Task: estimate the r2SCAN result for RaNd<sub>2</sub>FeO<sub>5</sub> (I4/mcm) (remark: 4f moments left out; the magnetic order is undecided).
Answer: largest atomic moment 3.19 μB, magnetisation 0.34 T and lead of parallel spins over the best other order 0.0 meV per magnetic atom

Q: What does HSE06 give for MgSnP<sub>2</sub> (I-42d)?
A: The calculated least direct gap is 2.10 eV.

Q: What does r²SCAN+rVV10 give for ScInTe<sub>2</sub> (R-3m)?
A: The shear modulus is 24.4 GPa and the Young's modulus is 60 GPa.

Q: What does r²SCAN+rVV10 give for Na<sub>2</sub>MnSe<sub>2</sub> (Ibam)?
A: The largest atomic moment is 4.08 μB, the magnetisation is 0.00 T and the lead of parallel spins over the best other order is -243 meV per magnetic atom.

Task: estimate the PBE result for Al2Si4O11 (C2/m).
Answer: volume 15 Å³ per atom
In the lab, Al2Si4O11 (P-1) shows a volume of 13.02 Å³/atom (diffraction).

Task: estimate the PBEsol result for Th5Pt2In4 (Pbam).
Answer: energy of formation -0.6 eV per atom

Task: estimate the r²SCAN+U result for ZnFe<sub>3</sub>O<sub>4</sub> (P4<sub>2</sub>/mmc).
Answer: net moment 0.0 μB per atom

Q: What does r²SCAN+rVV10 give for Pd<sub>2</sub>I<sub>5</sub>Br (P-1)?
A: The energy of formation is -0.2 eV per atom.

Task: estimate the r²SCAN+U result for Na<sub>4</sub>Mn<sub>3</sub>Si<sub>2</sub>O<sub>9</sub> (Cm).
Answer: largest atomic moment 4.04 μB, magnetisation 0.00 T and lead of parallel spins over the best other order -74 meV per magnetic atom

Task: estimate the G0W0 from r²SCAN, before the exciton result for Na<sub>2</sub>Ca<sub>3</sub>Si<sub>3</sub>O<sub>10</sub> (C2/c).
Answer: calculated band gap by G0W0, before the exciton 7.75 eV

Q: What does r2SCAN give for NaCuS (P4/nmm)?
A: The calculated band gap is 0.9 eV.

Task: estimate the r²SCAN+U result for Li4CoTiO6 (P2/m).
Answer: largest atomic moment 0.95 μB, magnetisation 0.00 T and lead of parallel spins over the best other order -3 meV per magnetic atom

Q: What does r2SCAN give for VCoAs (F-43m)?
A: The energy of formation is -0.4 eV per atom.

Q: What does PBE0 give for RbClO4 (I41/amd)?
A: The net moment is 0.0 μB per atom.

Q: What does r²SCAN+rVV10 give for Na<sub>3</sub>ScI<sub>2</sub>Br<sub>4</sub> (C2/c)?
A: The calculated band gap is 3.1 eV.

Task: estimate the HSE06 result for NaLu2HF6 (P1).
Answer: net moment 0.0 μB per atom